Q: What does SevenNet-0 (machine-learned potential) give for In2AlN2As (Imm2, No. 44)?
A: The atomic volume is 18 Å³/atom.

Q: What does PBEsol give for KAsF6 (C2/m, No. 12)?
A: The minimum optical phonon frequency ω_min at the Γ point (imaginary modes negative) is -38.49 cm^-1.

Q: What does r2SCAN+D3(BJ) give for the (100) surface plane of Ba2Mg6In (C2/m, No. 12) (15.9 Å thick film) (remark: doubtful)?
A: The D(E) averaged from about 0.2 eV below to about 0.2 eV above E_F is 0.552 states/eV per atom.

Task: estimate the HSE06 result for a neutral O vacancy (4-fold site) in Cu2MoO5 (C2/m, No. 12) (32-atom host supercell, chemical potentials taken from the elemental phases) (remark: doubtful: it includes the strain energy of another functional's geometry).
Answer: ΔE_f 3.0 eV

Task: estimate the TM result for VCu3 (I4/mmm).
Answer: D(E) averaged from about 0.4 eV below to about 0.4 eV above E_F 0.655 states/eV per atom

Task: estimate the HSE06 result for a Li-for-Sn substitution in RhSn2 (I4/mcm, No. 140) (on 1 of 16 sublattice sites).
Answer: D(E) averaged from about 0.4 eV below to about 0.4 eV above E_F 0.329 states/eV per atom

Task: estimate the HSE06 result for the (10-10) surface of ScNb2B6 (P6/mmm) (18.6 Å film).
Answer: calculated band-gap energy 0.0 eV

Task: estimate the r2SCAN result for BaIrIn4 (Pmma).
Answer: unit-cell parameter a 8.690 Å, lattice parameter b 4.434 Å and c 7.994 Å
Measurements on it find a = 8.642, b = 4.396, c = 7.906 Å (273 K, diffraction, on the paper's own axes).

Q: What does LDA give for a Ni-for-Cu substitution in Ti3CuAl2 (P2/m, No. 10) (on 1 of 4 sublattice sites) (remark: doubtful: it includes the strain energy of another functional's geometry)?
A: The substitution energy E_sub is -0.3 eV.

Task: estimate the MACE-MPA-0 (machine-learned potential) result for Sc6BiO12 (R-3, No. 148).
Answer: minimum optical phonon frequency ω_min at the Γ point (imaginary modes negative) 124.3 cm^-1

Task: estimate the r2SCAN result for GdCuGe (P63/mmc).
Answer: atomic volume 20 Å³/atom

Task: estimate the r2SCAN+SOC result for the (110) surface of Zr5RhZn4 (P4/mmm) (9.4 Å film) (remark: doubtful: it includes the strain energy of another functional's geometry).
Answer: E_surf 1.8 J/m^2

Q: What does r2SCAN+rVV10 give for a neutral In-on-Al antisite in In2GaAl3As6 (P31m) (36-atom cell, from the pure elements) (remark: doubtful: it includes the strain energy of another functional's geometry)?
A: The ΔE_f is 0.4 eV.

Q: What does LDA give for the (110) surface of Al2GeSe (I-42d) (8.1 Å film)?
A: The CBM depth below vacuum is 4.4 eV.

Q: What does r2SCANh give for an O-for-Cl substitution in Rb2AgCuBr4Cl2 (I4/mmm, No. 139) (on 1 of 8 sublattice sites) (remark: doubtful)?
A: The calculated widest DOS gap near the Fermi level E_F is 0.259 eV and the total magnetic moment per cell is 1 Bohr magnetons.

Q: What does r2SCAN give for an Ag-for-Ni substitution in YbNi2Si2 (I4/mmm, No. 139) (on 1 of 10 sublattice sites) (remark: doubtful: the average over energy may be far from the value at the Fermi level itself, and can even change the other way)?
A: The D(E) averaged from about 0.4 eV below to about 0.4 eV above E_F is 2.494 states/eV per atom.

Task: estimate the WC result for an Ag-for-Pt substitution (14-fold site) in CaSc2Pt3 (P4/mmm, No. 123) (on 1 of 12 sublattice sites) (remark: doubtful: it includes the strain energy of another functional's geometry).
Answer: substitution energy E_sub 1.7 eV

Q: What does r2SCAN give for the (11-20) surface of Sr2RhGa (R3m) (4.3 Å film)?
A: The average nearest-neighbour interatomic distance is 2.669 Å, the geometric slab thickness excluding atomic radii is 3.000 Å and the minimum distance between any two atoms is 2.388 Å.

Task: estimate the r2SCAN result for a Se-for-Sb substitution (next to 4 In and 2 Sb) in ordered In0.4Ga0.6Sb (F222, No. 22) (on 1 of 15 sublattice sites).
Answer: D(E) averaged from about 0.4 eV below to about 0.4 eV above E_F 0.372 states/eV per atom

Task: estimate the vdW-DF-cx result for Ti8C3P2N3 (P-3m1).
Answer: D(E) averaged from about 0.4 eV below to about 0.4 eV above E_F 0.342 states/eV per atom

Q: What does r2SCAN give for a Pb-for-Na substitution in KNaTa2O6 (Fm-3m, No. 225) (on 1 of 4 sublattice sites)?
A: The unit-cell parameter a is 7.962 Å, the average of the 12 shortest interatomic distances from the doping site is 2.803 Å and the ΔV_atom/V_atom is 1.014 %.

Task: estimate the LDA result for Ca2LaYGa4SiGe3 (Cm, No. 8).
Answer: D(E) averaged from about 0.4 eV below to about 0.4 eV above E_F 0.354 states/eV per atom

Task: estimate the TM result for Pd4BiAs3 (Imm2, No. 44) (remark: doubtful: it includes the strain energy of another functional's geometry).
Answer: formation enthalpy -0.3 eV per atom

Task: estimate the r2SCAN result for the (010) surface plane of CdZn3S2Se2 (Cm, No. 8) (4.0 Å thick film).
Answer: E_surf 0.4 J/m^2